Simulation summary

When FeNi2Pt (P42/mmc) is calculated with r2SCAN, the largest site-resolved magnetic moment is 3.28 Bohr magnetons, the saturation magnetic polarisation J_s is 1.22 T, the magnitude of the spin polarisation of the Fermi-level density of states is 66 % and the energy of the lowest non-ferromagnetic order relative to the ferromagnetic state is 62 meV per magnetic atom.
When the Ni-Pd-Cu compound NiPd3Cu4 (Im-3m) is calculated with r2SCAN, the largest site-resolved magnetic moment is 0.79 Bohr magnetons, the saturation magnetic polarisation J_s is 0.09 T, the magnitude of the spin polarisation of the Fermi-level density of states is 51 % and the energy of the lowest non-ferromagnetic order relative to the ferromagnetic state is 11 meV per magnetic atom.
When the nickel manganese aluminum oxide NiMnAl2O6 (R3) is calculated with r²SCAN+U, the largest site-resolved magnetic moment is 2.67 Bohr magnetons, the saturation magnetic polarisation J_s is 0.13 T and the energy of the lowest non-ferromagnetic order relative to the ferromagnetic state is -4 meV per magnetic atom.
We ran r2SCAN on Fe2NiH (I4/mmm) and found that its largest site-resolved magnetic moment is 2.79 Bohr magnetons, its saturation magnetic polarisation J_s is 1.93 T, its magnitude of the spin polarisation of the Fermi-level density of states is 38 % and its energy of the lowest non-ferromagnetic order relative to the ferromagnetic state is 46 meV per magnetic atom.
We ran r²SCAN+U on columbite-type nickel(II) niobate and found that its largest site-resolved magnetic moment is 1.70 Bohr magnetons, its saturation magnetic polarisation J_s is 0.00 T and its energy of the lowest non-ferromagnetic order relative to the ferromagnetic state is -5 meV per magnetic atom.
We ran r²SCAN+U on NaAg3Bi2Ni4V6O24 (I212121) (remark: the magnetic order is undecided) and found that its largest site-resolved magnetic moment is 1.70 Bohr magnetons, its saturation magnetic polarisation J_s is 0.00 T and its energy of the lowest non-ferromagnetic order relative to the ferromagnetic state is -1 meV per magnetic atom.
We ran HSE06+D3 on the hafnium bismuth nitride Hf4BiN2 (R-3m) (remark: the magnetic order is undecided) and found that its largest site-resolved magnetic moment is 0.12 Bohr magnetons and its saturation magnetic polarisation J_s is 0.10 T.
We ran r2SCAN on Pb2Cu3InO7 (Pmmm) and found that its largest site-resolved magnetic moment is 0.32 Bohr magnetons, its saturation magnetic polarisation J_s is 0.00 T, its magnitude of the spin polarisation of the Fermi-level density of states is 0.00 % and its energy of the lowest non-ferromagnetic order relative to the ferromagnetic state is -11 meV per magnetic atom.
When B4Cr4Si (Immm) is calculated with r2SCAN, the largest site-resolved magnetic moment is 0.69 Bohr magnetons, the saturation magnetic polarisation J_s is 0.00 T, the magnitude of the spin polarisation of the Fermi-level density of states is 0.00 % and the energy of the lowest non-ferromagnetic order relative to the ferromagnetic state is -9 meV per magnetic atom.
When Fe4Ge2Mn5Se5 (I4/mmm) is calculated with r2SCAN (remark: the magnetic order is undecided), the largest site-resolved magnetic moment is 4.45 Bohr magnetons, the saturation magnetic polarisation J_s is 0.62 T, the magnitude of the spin polarisation of the Fermi-level density of states is 24 % and the energy of the lowest non-ferromagnetic order relative to the ferromagnetic state is -18 meV per magnetic atom.
We ran r²SCAN+U on the potassium nickel oxide KNiO2 (P212121) and found that its largest site-resolved magnetic moment is 1.80 Bohr magnetons, its saturation magnetic polarisation J_s is 0.00 T and its energy of the lowest non-ferromagnetic order relative to the ferromagnetic state is -175.5 meV per magnetic atom.
We ran r²SCAN+U on perovskite gadolinium nickelate (Pnma) (remark: the magnetic order is undecided) and found that its largest site-resolved magnetic moment is 6.86 Bohr magnetons, its saturation magnetic polarisation J_s is 1.72 T and its energy of the lowest non-ferromagnetic order relative to the ferromagnetic state is 1 meV per magnetic atom. As measured, it has a saturation moment per atom of 1.5 μB (powder, in a saturating field, 2 K, magnetization to 14 T).